DFT results

formula & symmetry & system & theory & remark & volume [Å³ per atom] & observed \\
\hline
SrNiRuSiGe & Imm2, orthorhombic & 1:1 superlattice & GGA-PBEsol & - & 17.4 & - \\
CoIn$_{2}$ & P4/mmm, tetragonal & - & r²SCAN & - & 19.2 & CoIn2 (Fddd): volume 18.46 Å³/atom (diffraction) \\
NiAl2 & Fm-3m & - & r²SCAN & - & 14.9 & - \\
alpha-titanium & P6$_{3}$/mmc, hexagonal & - & r²SCAN & - & 17.3 & volume 17.66 Å³/atom (diffraction) \\
SnGeSe$_{4}$ & P222$_{1}$, orthorhombic & 4:4 superlattice & r²SCAN & - & 30.3 & - \\
MgAlB$_{4}$ & P6/mmm, hexagonal & 1:1 superlattice & r²SCAN & - & 8.9 & - \\
Ir$_{4}$Rh & I4/m, tetragonal & - & PET-OMat-S (machine-learned potential) & - & 14.4 & - \\
BaSrTi2O6 & Pmm2 & 2 + 2 superlattice & rigid-ion Morse (force field) & doubtful & 12.4 & - \\
Ru$_{2}$BC & P-6m2, hexagonal & 4:4 superlattice & MACE-MPA-0 (machine-learned potential) & - & 9.9 & - \\
AlB2-type YB2 & P6/mmm & - & GGA-PBEsol & - & 11.8 & volume 11.98 Å³/atom (diffraction) \\
MgZnO$_{2}$ & P3m1, trigonal & 2:2 superlattice & r²SCAN & - & 11.8 & - \\
ZrTaSeTe$_{3}$ & P3m1, trigonal & - & rev-vdW-DF2 & - & 27.0 & - \\
W$_{2}$Rh$_{4}$CuNi & P4/mmm, tetragonal & 1:1 superlattice & GGA-PBEsol & - & 13.4 & - \\
PdAu & P-3m1, trigonal & 3:3 superlattice & r²SCAN & - & 16.4 & - \\
CuCrTe$_{2}$ & R-3m, rhombohedral & - & GGA-PBEsol & - & 26.1 & - \\
LiLaCu$_{2}$P$_{2}$ & P-3m1, trigonal & - & PET-MAD-S 1.6 (machine-learned potential) & - & 16.2 & - \\